Simulation summary

PBEsol+SOC predicts that XA-type Fe₂CoSi (under biaxial strain of +1.5% in the (001) plane, other dimensions fixed) has a calculated energy gap of 0.0 eV. DFT-LDA predicts that HfTi₂C in Cmmm, No. 65 has a calculated energy gap of 0.0 eV. evGW0@r²SCAN gives alpha-vanadium pentoxide in Pmmn, No. 59 a calculated energy gap of 4.1 eV. Experiment gives V2O5 (Pmmn) a band gap of 2.34 eV. DFT-LDA gives Al₂PSb in P3m1, No. 156 (under uniaxial strain of +3% in the [112̄0] direction) (remark: doubtful: the gap is so narrow that the bands may be crossed or inverted) a calculated energy gap of 0.1 eV. PBEsol+D3(BJ) predicts that Hg₃SbI₃ in Pm, No. 6 has a calculated energy gap of 0.7 eV. HSE06+D3(BJ) gives NbHgI₄ in C2/m, No. 12 a calculated energy gap of 0.0 eV. HSE06 hybrid DFT gives Ba₂SnI₆ in C2/m, No. 12 (in the unit cell of Sr₂SnI₆) a calculated energy gap of 2.9 eV. DD-PBE0+SOC predicts that AcHgO₆I in P312, No. 149 (under biaxial strain of +3% in the (0001) plane, other dimensions fixed) has a calculated energy gap of 3.5 eV. vdW-DF2 gives wurtzite cadmium selenide (ε_biax = -1.5% in the (112̄0) plane) (remark: doubtful: the gap is so narrow that the bands may be crossed or inverted) a calculated energy gap of 0.1 eV. When unstrained CdSe (hexagonal, P63mc) is measured, the band gap is 1.7 eV. HSE06 hybrid DFT predicts that α-tellurium dioxide in P4₁2₁2, No. 92 (under uniaxial strain of +2.4% in the [100] direction) has a calculated energy gap of 4.2 eV. Measurements on unstrained TeO2 (P43212) find a band gap of 3.69 eV (powder, 295 K, diffuse reflectance). DD-RSH-CAM gives InAl₃Se₄ in P6₃mc, No. 186 (in the unit cell of InAl₃Te₄) a calculated energy gap of 1.5 eV. HSE06 hybrid DFT gives CsRb₂Na₃As₂ in R3̄m, No. 166 a calculated energy gap of 0.7 eV.